Calculated properties

CaCu₂Sn₂ (I4/mmm, no. 139) | HSE06 (remark: doubtful: it includes the strain energy of another functional's geometry) | energy of formation -0.30 eV/atom
Ca₂ZrTiO₆ (P4/mmm, no. 123) | TM | volume 12.9 Å³/atom
PdCoO₂ delafossite, shear strain of +4.5% between the [1-100] and [0001] directions | r2SCAN | mean distance to the nearest neighbour 1.917 Å | shortest distance from Co to its first shell of neighbours 1.889 Å | longest distance from Co to its first shell of neighbours 1.900 Å
NiAgCu₅ (R3m, no. 160) | r2SCAN+rVV10 | density of states within about 0.2 eV of the Fermi level 0.423 states/eV per atom
hexagonal cesium nickel fluoride (P6₃/mmc, no. 194), ↑↓↑↓ spin stacking of (0001) planes | SCAN0 | theoretical band gap 8.34 eV
La₂Ru₂CPb₂ (C2/m, no. 12) | r2SCAN+rVV10 | density of states within about 0.2 eV of the Fermi level 0.516 states/eV per atom
NdMgPO (R-3m) | MACE-MPA-0 (machine-learned potential) (remark: without LO-TO splitting) | top optical phonon 448 cm-1
thortveitite-type indium disilicate, (010) plane strained biaxially by -3% | AK13 (remark: doubtful) | hole mass (harmonic mean over directions) 2.996 m_e
Ni₃Ag₃Ga₂ (Pmmm, no. 47), in the Ni₃Cu₃Ga₂ lattice | PBEsol | density of states within about 0.2 eV of the Fermi level 0.375 states/eV per atom | shear modulus (Hill average) 100.7 GPa | Young's modulus (Hill average) 275.2 GPa | Poisson's ratio (Hill average) 0.367 | longitudinal speed of sound in a polycrystal 6.414 km/s | transverse speed of sound in a polycrystal 2.942 km/s
PdPtIn₃ (P2/m, no. 10) | PET-OMat-S (machine-learned potential) | lowest optical phonon at the zone centre (negative if imaginary) 51.51 cm⁻¹
Mg₄LaIn₃ (P4/mmm, no. 123) | r2SCAN | energy of formation -0.32 eV/atom
Mg₃TiRh₄ (P4/mmm, no. 123), +2.4% uniaxial deformation along [001] | PET-OMAD-S (machine-learned potential) | energy relative to the unstrained cell 3.568 meV/atom | uniaxial stress, positive in tension 3.236 GPa
Mo2S2SeTe (P3m1), -3% biaxial strain in the (0001) plane, other dimensions held | LDA | hole mass (harmonic mean over directions) 1.443 m_e
KBiHf2O6 (R3) | revTPSS (remark: doubtful) | mean electron mass 0.59 m_e
Cu₄I₃Cl (P-43m, no. 215), (001) plane strained biaxially by -1% | PBEsol | hole mass (harmonic mean over directions) 0.446 m_e | energy relative to the unstrained cell 0.770 meV/atom | mean in-plane stress, positive in tension -0.441 GPa
RuTi₂O₆ (P312, no. 149), (0001) plane strained biaxially by +1.5% | PBEsol | density of states within about 0.2 eV of the Fermi level 0.403 states/eV per atom | spin polarisation near the Fermi level -57.62 % | largest spin moment on one atom 1.211 μB | energy relative to the unstrained cell 4.509 meV/atom | mean in-plane stress, positive in tension 4.964 GPa
Sc₅Ag₄Al (P4/mmm, no. 123), (100) plane strained biaxially by +0.75% | r2SCAN | volume 19.9 Å³/atom
LiIn₅S₄Se₄ (P-42m, no. 111) | PBEsol | lowest optical phonon at the zone centre (negative if imaginary) 41.39 cm⁻¹
Mg₃PN₃ (P6₃/mmc, no. 194), under 3 GPa pressure | r2SCAN-L | volume 12.6 Å³/atom
BaCoSn₃ (I4mm, no. 107) | SevenNet-l3i5 (machine-learned potential) (remark: without LO-TO splitting) | top optical phonon 180 cm-1
Gd₂WO₆ (I-42m, no. 121) | PBEsol | volume 14.6 Å³/atom
paramelaconite (Cu₄O₃), -0.75% uniaxial deformation along [100] | HSE06 | largest spin moment on one atom 0.726 μB; vs expt.: unstrained Cu4O3 (I41/amd): ordered moment = 0.46 μB (single crystal, for Cu, single-crystal neutron diffraction)
Pb₄SnSe₂Te₃ (R-3m, no. 166), (0001)-plane biaxial strain: +2.25%, cell clamped out of plane | HSE06 | mean distance to the nearest neighbour 3.202 Å | shortest distance from Sn to its first shell of neighbours 3.111 Å | longest distance from Sn to its first shell of neighbours 3.111 Å
TiAlTa₂O₈ (P2, no. 3) | PBEsol | energy of formation -2.98 eV/atom